Within PET-OMAD-S (machine-learned potential), VIrGe [F-43m] is found to have a VRH shear modulus G of 57.08 GPa, a VRH-averaged elastic modulus E of 155.6 GPa, a C11 of 243.5 GPa, a C12 of 162.0 GPa, a C44 of 71.50 GPa and an isotropic Poisson ratio (VRH) of 0.363.

Within r²SCAN, Rh2Cu [I4/mmm] (using the Au2Cu cell parameters) is found to have a mean nearest-neighbour (NN) spacing of 2.739 angstrom and a Rh-site bond length averaged over the 12 nearest neighbours of 2.788 angstrom.

Within GFN1-xTB (tight binding), β-tin [I41/amd] (uniaxial strain ε = -1.5% along [110]) is found to have a mean atomic volume of 22.2 Å³ per atom. In the lab, unstrained Sn (I41/amd) shows a volume of 27.05 Å³/atom (diffraction).

NbVRh2Pt2Zn2 [C222] was studied in OFR2, where its mean atomic volume equals 14.2 Å³ per atom.

Within HSE, Ba2LuPO6 [Fm-3m] (+1.6% biaxial strain in the (001) plane, other dimensions held) (remark: without LO-TO splitting) is found to have a highest optical phonon frequency at Γ of 748 cm^-1.

MoRu5Al4 [P4/mmm] was studied in PET-MAD-S 1.6 (machine-learned potential), where its C44 equals 114.9 GPa, its isotropic Poisson ratio (VRH) equals 0.281, its polycrystalline P-wave velocity equals 6.287 km/s, its polycrystalline shear wave velocity equals 3.472 km/s and its Debye characteristic temperature from elastic data equals 482.8 K.

Within GGA-PBEsol, ZrNi2Sn [Fm-3m] (on the lattice of NbNi2Sn) is found to have a net magnetization of 0.00 μ_B/atom.

Within PET-OMAD-S (machine-learned potential), Ti3CoIr2Al6 [Cmmm] (at 20 GPa) (remark: without LO-TO splitting) is found to have a highest optical phonon frequency at Γ of 420 cm^-1.

ordered MgS0.8Se0.2 [I4/mmm] was studied in PET-OMAD-S (machine-learned potential), where its lowest q = 0 optical phonon frequency ν_opt (minus sign if imaginary) equals 74.72 cm^-1.

NbMnIrNi [Pmmm] was studied in GGA-PBEsol, where its net magnetization equals 0.41 μ_B/atom.

Within HSE, Mn8N [Fm-3m] is found to have a mean atomic volume of 16.7 Å³ per atom.

La2Pt4ZnAg3 [C222] was studied in SevenNet-l3i5 (machine-learned potential), where its mean atomic volume equals 20.8 Å³ per atom.

Cu2InScSe3S [P1] was studied in rSCAN (remark: doubtful: it includes the strain energy of another functional's geometry), where its ΔH_f equals -0.88 eV atom⁻¹.

A15 V3Sb [Pm-3n] was studied in AM05, where its computed energy gap equals 0.00 eV. In the lab, it shows a band gap of 0 eV (A15, a metal, no gap).

Within r2SCAN+D3(BJ)-ATM, CuAlF6 [R-3] is found to have a net magnetization of 0.25 μ_B/atom.

Within HSE, platinum ditelluride (PtTe2) [P-3m1] (-1.6% (0001) biaxial strain) is found to have a mean atomic volume of 25.6 Å³ per atom. As measured, unstrained PtTe2 (P-3m1) has a volume of 24.43 Å³/atom (diffraction).

Within GGA-PBEsol, Cs2Rb2AuBr3 [Cmmm] is found to have a computed energy gap of 3.35 eV.

Ag2CdSiSSe3 [Cm] was studied in DFT-LDA, where its incompressibility equals 64 GPa.

Within GGA-PBEsol, η-AuSn4 [Ccce] (uniaxial strain ε = -3% along [100]) (remark: doubtful) is found to have a strain energy of 4.652 meV per atom.

Within BEEF-vdW, LiIrTe2 [R-3m] is found to have an effective mass of electrons of 0.48 m_0.

Within r²SCAN, Cs2CaBrClI2 [Immm] is found to have an effective mass of electrons of 0.48 m_0.

Within HSE, Na4Be4AsP3 [Imm2] is found to have an incompressibility of 53 GPa.

Within GGA-PBEsol, thortveitite-type yttrium disilicate (+1% (001) biaxial strain) (remark: without LO-TO splitting) is found to have a highest optical phonon frequency at Γ of 1043 cm^-1.

Within HSE, ordered Cd0.4Hg0.6Te [I-4m2] is found to have a computed smallest direct gap of 0.469 eV.